{"formula": "InS (indium(II) sulfide)", "sg": "P63/mmc", "xc": "PET-MAD-S 1.6+D3(BJ) (machine-learned potential)", "lowest optical phonon frequency at Γ (imaginary shown as negative) [1/cm]": 22.42}
{"formula": "SbFeO2F2", "sg": "C2/c", "case": "+2% equibiaxial strain in (100)", "xc": "DFT (LDA)", "remark": "doubtful: the k-points may have missed a band edge, or a crossing of bands", "calculated electronic band gap [eV]": 0.70}
{"formula": "MgCd7Se3Te5", "sg": "Cm", "case": "+1% uniaxial strain along [010], other dimensions held", "xc": "DFT-PBE", "calculated electronic band gap [eV]": 0.59}
{"formula": "PbSnO3 (lead metastannate)", "sg": "Pm-3m", "case": "pressure: 5 GPa", "xc": "WC", "remark": "doubtful", "hole effective mass (harmonic mean over directions) [m₀]": 1.504}
{"formula": "TiNi", "sg": "P4/nmm", "case": "at 7.5 GPa", "xc": "DFT-PBEsol", "mean atomic volume [Å^3/atom]": 12.5, "measured": "TiNi (P21/m) at ambient pressure: volume = 13.68 Å³/atom (diffraction)"}
{"formula": "La2TiMnO6", "sg": "Fm-3m", "xc": "DFT-PBEsol", "net magnetization [μB per atom]": 0.10}
{"formula": "WSi2 (tungsten silicide)", "sg": "Fm-3m", "xc": "MACE-MPA-0 (machine-learned potential)", "ΔE_f [eV atom⁻¹]": 0.51, "measured": "WSi2 (I4/mmm): formation enthalpy = -22.2 kcal/mol (298 K, listed as formation energy)"}
{"formula": "ordered Hg0.25Zn0.75Se0.5Te0.5", "sg": "P3m1", "case": "+3% equibiaxial strain in (0001)", "xc": "PBEsol+U", "mean atomic volume [Å^3/atom]": 27.2}
{"formula": "AlGeN2", "sg": "P63/mmc", "case": "at the lattice parameters of GaGeN2", "xc": "DFT-PBE", "average DOS within approximately ±0.2 eV of the Fermi level [states/eV per atom]": 0.397}
{"formula": "rhombohedral yttrium oxide fluoride", "case": "+2.4% equibiaxial strain in (0001)", "xc": "HSE06@PBE", "calculated electronic band gap [eV]": 6.72, "measured": "unstrained YOF (R-3m): band gap = 7.2 eV (powder)"}
{"formula": "Ca2CoReO6", "sg": "I4/m", "xc": "SevenNet-0 (machine-learned potential)", "lowest optical phonon frequency at Γ (imaginary shown as negative) [1/cm]": -139.4}
{"formula": "CaCO3 (calcium carbonate)", "sg": "Pnma", "case": "-0.8% equibiaxial strain in (001)", "xc": "DFT-r2SCAN", "hole effective mass (harmonic mean over directions) [m₀]": 2.744, "strain-induced change in total energy [meV per atom]": 0.486, "half-trace of the in-plane stress tensor (compression negative) [GPa]": -0.692}
{"formula": "Nb3Mo2CN4", "sg": "Amm2", "case": "+0.75% equibiaxial strain in (001)", "xc": "WC", "mean atomic volume [Å^3/atom]": 10.6}
{"formula": "AlCu", "sg": "Pm-3m", "xc": "EAM (force field)", "mean atomic volume [Å^3/atom]": 14.0, "measured": "AlCu (C2/m): volume = 14.03 Å³/atom (diffraction)"}
{"formula": "ZrSiO4 (zirconium(IV) silicate)", "sg": "P312", "xc": "DFT-PBE", "mean atomic volume [Å^3/atom]": 23.7, "measured": "ZrSiO4 (I41/amd): volume = 10.93 Å³/atom (diffraction)"}
{"formula": "WHfSi2O8", "sg": "Imm2", "case": "+2% equibiaxial strain in (001)", "xc": "DFT-r2SCAN", "half-trace of the in-plane stress tensor (compression negative) [GPa]": 8.572}
{"formula": "Ta2W3N5", "sg": "Cm", "xc": "DFT-PBEsol", "mean atomic volume [Å^3/atom]": 10.3}
{"formula": "Na2MoO4", "sg": "Fd-3m", "case": "+1% uniaxial strain along [001], other dimensions held", "xc": "DFT-r2SCAN", "remark": "doubtful", "electron effective mass [m₀]": 4.87}
{"formula": "ordered In0.5Al0.5Sb", "sg": "R3m", "xc": "DFT-PBEsol", "mean atomic volume [Å^3/atom]": 31.9}
{"formula": "InGaAl2N4", "sg": "Cm", "case": "+2.4% uniaxial strain along [010]", "xc": "DFT-PBEsol", "mean atomic volume [Å^3/atom]": 12.0}
{"formula": "Ru3ZnN", "sg": "Pm-3m", "xc": "DFT-PBE", "calculated density [g/cc]": 9.895, "average nearest-neighbor distance [Å]": 2.168, "a-axis length [Å]": 4.004, "average Ru-site bond length (2 nearest neighbors) [Å]": 2.002}
{"formula": "TaSbS5", "sg": "I4mm", "xc": "DFT-PBE", "average DOS within approximately ±0.2 eV of the Fermi level [states/eV per atom]": 0.449}
{"formula": "ordered Sn1.5Ge0.5C", "sg": "P63mc", "case": "-1.5% equibiaxial strain in (0001)", "xc": "optB88-vdW", "average DOS within approximately ±0.4 eV of the Fermi level [states/eV per atom]": 0.231}
{"formula": "CaMgTa2N4", "sg": "I-4m2", "case": "-1.5% biaxial strain in the (001) plane", "xc": "PET-OMat-S (machine-learned potential)", "strain-induced change in total energy [meV per atom]": 9.212, "half-trace of the in-plane stress tensor (compression negative) [GPa]": -9.211}